{"compound": "α-cristobalite GeO₂", "system": "neutral hydrogen interstitial defect, 24-site supercell", "method": "PBEsol", "calculated widest DOS gap near the Fermi level E_F [eV]": 2.850, "calculated ε(lowest unoccupied) − ε(highest occupied) [eV]": 0.000, "experimental value": "undoped GeO2 (rutile, P42/mnm): optical gap = 5.35 eV (direct-allowed transition)"}
{"compound": "MgZnO₂", "space_group": "P2/m", "system": "neutral oxygen vacancy defect (next to 5 Mg and 1 Zn), 32-site supercell", "method": "BLYP", "calculated widest DOS gap near the Fermi level E_F [eV]": 1.437, "calculated ε(lowest unoccupied) − ε(highest occupied) [eV]": 1.437, "experimental value": "MgZnO2 (alloy, P63mc): band gap = 4.5 eV (film)"}
{"compound": "InAl₃Te₄", "space_group": "P6₃mc", "method": "r2SCAN+D4", "calculated widest DOS gap near the Fermi level E_F [eV]": 1.103, "calculated ε(lowest unoccupied) − ε(highest occupied) [eV]": 1.103}
{"compound": "KLuO₂", "space_group": "R3̄m", "system": "neutral antisite lutetium on the potassium sublattice, 28-site supercell", "method": "LDA", "calculated widest DOS gap near the Fermi level E_F [eV]": 2.789, "calculated ε(lowest unoccupied) − ε(highest occupied) [eV]": 0.000}
{"compound": "KLiCd₃O₄", "space_group": "Cm", "system": "sulfur at the oxygen position (site 1 of 4), substituted fraction x = 1/12", "method": "DD-RSH-CAM", "calculated widest DOS gap near the Fermi level E_F [eV]": 2.995, "calculated ε(lowest unoccupied) − ε(highest occupied) [eV]": 2.995}
{"compound": "SnPt3S4Se4", "space_group": "Cm", "system": "neutral Se vacancy (site 4 of 4), 36-atom cell", "method": "HSE06+D3(BJ)", "calculated widest DOS gap near the Fermi level E_F [eV]": 0.399, "calculated ε(lowest unoccupied) − ε(highest occupied) [eV]": 0.399}
{"compound": "diamond cubic Si", "system": "substitutional ruthenium impurity, substituted fraction x = 1/54", "method": "M11-L", "calculated widest DOS gap near the Fermi level E_F [eV]": 0.951, "calculated ε(lowest unoccupied) − ε(highest occupied) [eV]": 0.951, "experimental value": "undoped Si (diamond, Fd-3m): band gap = 1.11 eV (298 K)"}
{"compound": "Mg4CdZnSe6", "space_group": "P2/m", "system": "neutral Se vacancy (site 4 of 4), 24-atom cell", "method": "HSE06", "remark": "doubtful", "calculated widest DOS gap near the Fermi level E_F [eV]": 0.513}
{"compound": "ScAlO₃ perovskite", "space_group": "Pnma", "system": "titanium at the scandium position, substituted fraction x = 1/8", "method": "DD-r2SCANH", "remark": "doubtful", "calculated widest DOS gap near the Fermi level E_F [eV]": 4.300}
{"compound": "MgCdSSe", "space_group": "Pm", "system": "neutral cadmium vacancy defect (next to 1 S and 3 Se), 32-site supercell", "method": "HSE06", "calculated widest DOS gap near the Fermi level E_F [eV]": 2.274, "calculated ε(lowest unoccupied) − ε(highest occupied) [eV]": 2.274}
{"compound": "La₂ScAlO₆", "space_group": "R3", "system": "neutral interstitial aluminum, 30-site supercell", "method": "PBE0", "remark": "doubtful: the moment doesn't fit the electron count, so bands are partly filled on this k-mesh", "calculated widest DOS gap near the Fermi level E_F [eV]": 2.160, "calculated ε(lowest unoccupied) − ε(highest occupied) [eV]": 0.000, "net spin magnetisation per cell [Bohr magnetons]": 0.778, "largest local spin magnetic moment μ_spin [Bohr magnetons]": 0.212}
{"compound": "RbKSr₂I₆", "space_group": "R3", "system": "neutral strontium vacancy defect (site 2 of 2), 30-site supercell", "method": "PBEsol+D3(BJ)", "calculated widest DOS gap near the Fermi level E_F [eV]": 3.188, "calculated ε(lowest unoccupied) − ε(highest occupied) [eV]": 0.196}
{"compound": "MgCdTe2", "space_group": "Pmn21", "system": "neutral Mg vacancy, 32-atom cell", "method": "HSE06", "remark": "doubtful: the cells may be in different spin or electronic states, so their differences needn't come from the stated change", "calculated widest DOS gap near the Fermi level E_F [eV]": 1.915}
{"compound": "lithium niobite (LiNbO₂)", "system": "germanium at the lithium position, substituted fraction x = 1/8", "method": "r²SCAN", "calculated widest DOS gap near the Fermi level E_F [eV]": 1.814, "calculated ε(lowest unoccupied) − ε(highest occupied) [eV]": 0.000}
{"compound": "BaSrMnO4", "space_group": "I4mm", "system": "Fe substituting for Mn, 1 in 4", "method": "HSE06", "calculated widest DOS gap near the Fermi level E_F [eV]": 1.150, "calculated ε(lowest unoccupied) − ε(highest occupied) [eV]": 1.150, "net spin magnetisation per cell [Bohr magnetons]": 1, "largest local spin magnetic moment μ_spin [Bohr magnetons]": 3.476}
{"compound": "CaZrF₆", "space_group": "Cmme", "method": "HISS", "calculated widest DOS gap near the Fermi level E_F [eV]": 9.773, "calculated ε(lowest unoccupied) − ε(highest occupied) [eV]": 9.773}
{"compound": "monoclinic AlNbO₄", "system": "lanthanum at the niobium position, substituted fraction x = 1/6", "method": "vdW-DF-cx", "calculated widest DOS gap near the Fermi level E_F [eV]": 3.040, "calculated ε(lowest unoccupied) − ε(highest occupied) [eV]": 3.040}
{"compound": "high-pressure hexagonal Li₂CO₃", "system": "neutral carbon vacancy defect, 36-site supercell", "method": "HSE06", "calculated widest DOS gap near the Fermi level E_F [eV]": 5.038, "calculated ε(lowest unoccupied) − ε(highest occupied) [eV]": 5.038, "experimental value": "undoped Li2CO3 (C2/c): optical gap = 7.5 eV (roughly, between 7.1 and 7.6 eV by the onset's assumed shape, at 295 K, by reflection electron energy loss spectroscopy)"}
{"compound": "BaCaBiBr", "space_group": "R3̄m", "method": "r²SCAN", "calculated widest DOS gap near the Fermi level E_F [eV]": 2.201, "calculated ε(lowest unoccupied) − ε(highest occupied) [eV]": 2.201}
{"compound": "Ga₃Al₄As₇", "space_group": "Imm2", "method": "PBEsol", "calculated widest DOS gap near the Fermi level E_F [eV]": 1.226, "calculated ε(lowest unoccupied) − ε(highest occupied) [eV]": 1.226}
{"compound": "Li₂MoOF₅", "space_group": "Cm", "system": "neutral copper interstitial defect, 27-site supercell", "method": "revM11", "remark": "doubtful", "calculated widest DOS gap near the Fermi level E_F [eV]": 6.719}
{"compound": "CsKPdH₂", "space_group": "I4mm", "system": "neutral antisite potassium on the cesium sublattice, 25-site supercell", "method": "r2SCAN50", "calculated widest DOS gap near the Fermi level E_F [eV]": 3.763, "calculated ε(lowest unoccupied) − ε(highest occupied) [eV]": 3.763}
{"compound": "LaAl₃O₆", "space_group": "C2/c", "system": "hafnium at the lanthanum position, substituted fraction x = 1/4", "method": "DD-RSH-CAM", "calculated widest DOS gap near the Fermi level E_F [eV]": 4.962, "calculated ε(lowest unoccupied) − ε(highest occupied) [eV]": 2.520, "net spin magnetisation per cell [Bohr magnetons]": 1, "largest local spin magnetic moment μ_spin [Bohr magnetons]": 0.700}
{"compound": "Ga3AlP4", "space_group": "C2221", "method": "TASK", "calculated widest DOS gap near the Fermi level E_F [eV]": 2.387, "calculated ε(lowest unoccupied) − ε(highest occupied) [eV]": 2.387}